Computed values

| compound | space group | system | functional | remark | result | observed |
|---|---|---|---|---|---|---|
| KLiNd2Mo4O16 | C2/c | - | r2SCAN+rVV10 | 4f levels left out | calculated minimum direct band gap 3.69 eV | - |
| CoSO4 | Pnma | - | r2SCAN+U+rVV10 | - | ΔHf -1.53 eV per atom | formation enthalpy = -867.9 kJ/mol (298 K) |
| PbI2 | Pnma | - | r2SCAN+rVV10 | - | atomic volume 38.2 Å^3/atom | PbI2 (R-3m): volume = 41.84 Å³/atom (diffraction) |
| AuCs2Sb | Cmcm | start: HSE06 | G0W0 from HSE06 | - | minimum direct G0W0 band gap (HSE06 starting point) 2.29 eV; Eg^dir − Eg (HSE06+G0W0) 0.06 eV | - |
| BeCs2F4 | Fd-3m | - | PBE | - | net magnetization 0.00 μB per atom | - |
| BaO4Sc2 | P21/m | - | PBE | - | ρ 4.40 g/cm3; formation energy with respect to competing phases 9 meV atom⁻¹; E_coh per atom 6.52 eV per atom | - |
| Cs3Sb2Te3 | R3 | - | HSE06 | - | calculated minimum direct band gap 2.07 eV | - |
| Fe6PRh | I4/mmm | - | r²SCAN | - | net magnetization 2.23 μB per atom | - |